DFT results

When ordered ZnS₀.₆Se₀.₄ in C2 is calculated with optB88-vdW (remark: doubtful: it includes the strain energy of another functional's geometry), the formation energy per atom is -0.84 eV atom⁻¹. When WMoTe4 in Pmn21 is calculated with TPSS (remark: doubtful: it includes the strain energy of another functional's geometry), the formation energy per atom is -0.17 eV atom⁻¹. When BaMgAuGa₂ in Imm2 is calculated with MS-PBEl (remark: doubtful: it includes the strain energy of another functional's geometry), the formation energy per atom is -0.54 eV atom⁻¹. When BaSrHfSe4 in Pm is calculated with PBEsol, the formation energy per atom is -1.66 eV atom⁻¹. When HfNi₂Si₂ in P4/nmm is calculated with PET-OMat-S (machine-learned potential), the formation energy per atom is -0.75 eV atom⁻¹. We ran r²SCAN+SOC on SrScP in P4/nmm and found that its formation energy per atom is -1.06 eV atom⁻¹. When Ca₅Ag₄Zn in P4/mmm is calculated with SOGGA (remark: doubtful: it includes the strain energy of another functional's geometry), the formation energy per atom is -0.21 eV atom⁻¹. When Ca₄Cu₂S₃O₃ in C2 is calculated with PBEsol, the formation energy per atom is -1.77 eV atom⁻¹. Experimentally, GeS2 (P21/c) has a formation enthalpy of -125 kJ/mol (at 298 K, by fluorine bomb calorimetry). When GeS₂ (germanium(IV) sulfide) in Fdd2 is calculated with TPSS (remark: doubtful: it includes the strain energy of another functional's geometry), the formation energy per atom is -0.34 eV atom⁻¹. When Sc₃P in Pnma is calculated with PET-OMat-S (machine-learned potential), the formation energy per atom is -0.82 eV atom⁻¹. When Ba₃Y₄O₉ in R3 is calculated with HSE06, the formation energy per atom is -3.35 eV atom⁻¹. We ran HSE06 on MgRuIrGe in F-43m (remark: doubtful: it includes the strain energy of another functional's geometry) and found that its formation energy per atom is -0.50 eV atom⁻¹.